Computed values

Calculations on a freestanding sheet of NiSe in P4/nmm, #129 (1-layer slab) with PBE+D3(BJ) (remark: doubtful) yield an energy of formation of -0.03 eV per atom. With DFT-PBEsol, we obtain for a (110) slab of MgIn (roughly 9 Å in thickness, corresponding to a {100} face of the cubic parent) a work function of 4.00 eV. Calculations on Cs<sub>2</sub>SiF<sub>6</sub> in Fm-3m, #225 with PET-MAD-S 1.6 (machine-learned potential) yield a volume of 19.5 Å³ per atom. In the lab, Cs2SiF6 (Fm-3m) shows a volume of 19.52 Å³/atom (diffraction). With DFT-r2SCAN, we obtain for BaPbSr<sub>2</sub>Ti<sub>4</sub>O<sub>12</sub> in P4/mmm, #123 (remark: doubtful) a hole mass (harmonic mean over directions) of 1.332 m_e. With DFT-HSE06, we obtain for a GeSe<sub>2</sub>(110) slab in I-42d, #122 (8.5 Å thick layer) an electron affinity of 4.38 eV. With DFT (LDA), we obtain for a rock salt RbBr(001) slab in Fm-3m, #225 (13.6 Å thick layer) an electron affinity of 1.30 eV. Calculations on WMoO6 in P4cc with rSCAN yield a calculated widest gap near the Fermi level of 1.175 eV and a calculated gap between filled and empty levels of 1.175 eV. With DFT (LDA), we obtain for the (11-20) surface of AlB2-type VB2 in P6/mmm (6.0 Å film) (remark: doubtful: it includes the strain energy of another functional's geometry) a surface energy of 3.85 J/m². With HSE06@PBE, we obtain for the (11-20) surface of wurtzite CdTe in P63mc (4.7 Å film) an ionization potential of 6.04 eV. When CdTe (phase not stated) is measured, the ionisation energy is 5.78 eV (photothreshold). Calculations on an InGa<sub>2</sub>Al<sub>2</sub>P<sub>5</sub>(100) slab in Imm2, #44 (7.8 Å thick layer) with SevenNet-0+D3(BJ) (machine-learned potential) yield a surface energy of 0.97 J/m². With DFT-PBE, we obtain for NiRu<sub>3</sub>GeSi in Pmn2<sub>1</sub>, #31 a density of states within about 0.4 eV of the Fermi level of 0.829 states/eV per atom. Calculations on In<sub>2</sub>AlBP<sub>4</sub> in Cm, #8 with DFT-PBEsol yield an energy of formation of -0.11 eV per atom. With SevenNet-l3i5 (machine-learned potential), we obtain for Mg2SnS3 in Immm a lowest optical phonon at the zone centre (negative if imaginary) of 43.16 cm⁻¹. Calculations on Be<sub>5</sub>Hf in P6/mmm, #191 with PET-OMAD-S (machine-learned potential) yield an elastic constant C44 of 149.5 GPa, a Poisson's ratio (Hill average) of 0.160, a longitudinal speed of sound in a polycrystal of 6.451 km/s, a transverse speed of sound in a polycrystal of 4.105 km/s and an elastic Debye temperature of 622.5 K. Calculations on a delafossite CuInO<sub>2</sub>(11-20) slab (6.6 Å thick layer) with r2SCANh yield a calculated band gap of 1.27 eV. Calculations on a neutral Al vacancy (next to 1 C and 3 N) in Al6C3N2 in R-3m (33-atom cell) with PBE+D3(BJ) (remark: doubtful) yield a net spin moment of the cell of 0.126 μB and a largest spin moment on one atom of 0.021 μB. Calculations on Pb substituting for Al (site 1 of 4) in Al4SeS3 in P3m1 (1 in 16) with revPBE+D3(BJ) yield a calculated widest gap near the Fermi level of 0.737 eV and a calculated gap between filled and empty levels of 0.000 eV. Calculations on a sheet of MoW2S6 in Cm (1 layer) with r2SCAN+D3(BJ) yield an electron affinity of 4.17 eV. With MACE-MPA-0 (machine-learned potential), we obtain for a rock salt LuBi(001) slab (12.3 Å thick layer) a surface energy of 0.42 J/m². With PET-OMat-S (machine-learned potential), we obtain for a FeB-type HfSi(010) slab in Pnma, #62 (7.5 Å thick layer) a surface energy of 1.83 J/m². Calculations on a neutral Ca vacancy in CaF2 in Fm-3m (24-atom cell) with DFT-PBEsol yield a net spin moment of the cell of 2 μB and a largest spin moment on one atom of 0.182 μB. Calculations on a (101) slab of RbInTe<sub>2</sub> (~8 Å thick, outermost Rb replaced by Au) with HSEsol yield a calculated band gap of 1.85 eV. Calculations on BaSrHf₂O₆ in #65 with SCAN yield a calculated band gap of 4.08 eV. Calculations on a Ti<sub>2</sub>VCN<sub>2</sub>(11-20) slab in P3m1, #156 (7.4 Å thick layer) with SevenNet-l3i5 (machine-learned potential) yield a surface energy of 2.50 J/m².